Calculated properties

| Crystal | Symmetry | experiment | Theory | Result |
|---|---|---|---|---|
| Y2IrPd | Fm-3m | - | DFT (r2SCAN) | ωp 5.58 eV; root-mean-square Fermi velocity 7.30 ×10⁵ m/s; λ × ρ0 11.7 ×10⁻¹⁶ Ω m² |
| La4Ag2ZnAl | R-3m | - | DFT (r2SCAN) | shear elastic modulus 16.5 GPa; E 44.7 GPa; Poisson ratio (ν) 0.35; mass density 6.48 g/cm3; bulk modulus B 51.1 GPa; universal elastic anisotropy (AU) 2.2 |
| C18H12ClN5 | P-1 | - | hybrid DFT (HSE06) | calculated band gap 4.0 eV |
| CaCu | P6_3/mmc | - | r²SCAN+rVV10 | reflectance at 450 nm 47 %; reflectance at 550 nm 74 %; reflectance at 633 nm 74 %; reflectance at 650 nm 73 % |
| Ti2Ta4W | P-1 | - | DFT (r2SCAN) | calculated Eg (with SOC) 0.00 eV |
| PuTe3 | Cmcm | - | r²SCAN+rVV10 | shear elastic modulus 24.0 GPa; E 61.1 GPa; Poisson ratio (ν) 0.27; mass density 8.54 g/cm3; bulk modulus B 39.3 GPa; universal elastic anisotropy (AU) 2.0 |
| V2WO6 | P4_2/mnm | ordered moment 0.9 μB (for V, neutron powder diffraction) | hybrid DFT (HSE06) | size of the largest magnetic moment inside any vanadium atomic sphere 1.52 μB |
| Tl3Sm2DyS6 | C2/m | - | r²SCAN+rVV10 shifted to the HSE06 gap | long-wavelength index of refraction 2.59; ion-clamped dielectric constant 6.72; 589 nm refractive index 2.78; Δn(λ → ∞) 0.057; birefringence Δn at 589 nm 0.072; photon energy at which the direct absorption coefficient reaches 1 μm⁻¹ 3.07 eV |